Calculated properties

| compound | symmetry | case | measured | functional | remark | result |
|---|---|---|---|---|---|---|
| ε1-copper germanide | - | +1.5% biaxial strain in the (001) plane | - | DFT (LDA) | - | density of states within about 0.2 eV of the Fermi level 0.263 states/eV per atom |
| orthorhombic Gd2MnNi2 | Immm | - | - | DFT (PBEsol) | - | longitudinal speed of sound in a polycrystal 3.668 km/s; transverse speed of sound in a polycrystal 1.641 km/s; elastic Debye temperature 211.4 K |
| K4PdPtS4 | Cm | - | - | DFT (PBEsol) | doubtful | mean electron mass 0.85 electron masses |
| orthorhombic Ge2Si | Imm2 | - | - | hybrid DFT (HSE06) | - | theoretical smallest direct gap 1.676 eV |
| cubic AgBr6Cs2La | Fm-3m | - | - | DFT (PBEsol) | - | mean electron mass 0.48 electron masses |
| tetragonal IrNiP2Y | I-4m2 | - | - | MACE-MPA-0 (machine-learned potential) | - | volume 15.1 Å³ per atom |
| tetragonal BaPdSn3 | I4mm | - | - | DFT (r2SCAN) | - | resistivity from phonons at 300 K (in the basal plane) 17.46 μΩ cm; resistivity from phonons at 300 K (along c) 28.16 μΩ cm; electron-phonon coupling constant λ 0.355; electrons' mean free path at 300 K 10.53 nm |
| rhombohedral silver indium telluride | R3m | - | AgInTe2 (I-42d): highest zone-centre phonon = 168 cm⁻¹ (far-infrared reflectivity) | vdW-DF-cx | without LO-TO splitting | top optical phonon 184 cm⁻¹ |
| tetragonal Al4CuIr | I422 | - | - | DFT (r2SCAN) | - | resistivity from phonons at 300 K (in the basal plane) 16.55 μΩ cm; resistivity from phonons at 300 K (along c) 27.35 μΩ cm; electron-phonon coupling constant λ 0.554; electrons' mean free path at 300 K 6.673 nm |
| LiNbO3 | P4mm | - | LiNbO3 (rhombohedral, R3c): formation enthalpy = -1342 kJ/mol (powder, 298 K, oxide melt solution calorimetry with thermochemical cycle) | LAK | - | energy of formation -2.70 eV per atom |
| monoclinic Ge3S2Sn2Te3 | Cm | - | - | DFT (PBEsol) | - | volume 25.3 Å³ per atom |
| tetragonal GaSiTaZn | I-4m2 | - | - | SCAN | - | density of states within about 0.2 eV of the Fermi level 0.364 states/eV per atom; mean Fermi velocity 4.713 10⁵ m/s |
| tetragonal Ga2NbTi | P4/mmm | - | - | PET-OMAD-S (machine-learned potential) | - | bulk modulus 130 GPa |
| trigonal GeSi9Sn2 | P3m1 | +2.4% uniaxial strain along [0001], other dimensions held | - | SevenNet-l3i5 (machine-learned potential) | - | lowest optical phonon at the zone centre (negative if imaginary) 38.32 cm⁻¹ |
| monoclinic Ca3Hf2N6Zr | C2/m | - | - | SOGGA | - | energy of formation -1.71 eV per atom |
| Ta2NbC3 | Immm | - | - | DFT (r2SCAN) | - | resistivity at 300 K 22.3 μΩ cm |
| tetragonal yttrium oxytelluride | I4/mmm | -1.6% biaxial strain in the (110) plane | - | hybrid DFT (HSE06) | - | theoretical smallest direct gap 3.066 eV |
| monoclinic AgCNO | P21/m | -4.5% uniaxial strain along [100], other dimensions held | - | MN12-L | - | theoretical band gap 2.91 eV |
| CuPd2In3 | P-3m1 | - | - | SevenNet-0 (machine-learned potential) | - | volume 17.8 Å³ per atom |
| Pt2Te2SeS | Pm | - | - | DFT (r2SCAN) | doubtful | resistivity at 300 K 57.9 μΩ cm |
| orthorhombic iron orthoniobate | Pnc2 | - | - | TPSS | not the ground state; doubtful: it includes the strain energy of another functional's geometry | energy of formation -2.03 eV per atom |
| monoclinic molybdenum pentafluoride | C2/c | - | - | DFT (LDA) | - | net moment 0.17 μB per atom |
| triclinic InPS3Se | P1 | +3% uniaxial strain along [001], other dimensions held | - | DFT (r2SCAN) | - | static permittivity 8.6 |
| CaZn3SeTeS2 | Pmm2 | - | - | hybrid DFT (HSE06) | without LO-TO splitting | top optical phonon 313 cm⁻¹ |